Calculated properties

GW (G0W0 from PBE) gives CaSe (space group #225) (in the unit cell of CaS) a calculated lowest direct bandgap of 4.247 eV. As measured, unstrained CaSe (Fm-3m) has a smallest direct gap of 4.9 eV.
DFT-PBEsol gives Al3Ti (space group #123) (in the unit cell of CoAl3) a DOS near EF (about ±0.2 eV) of 0.720 states/eV per atom.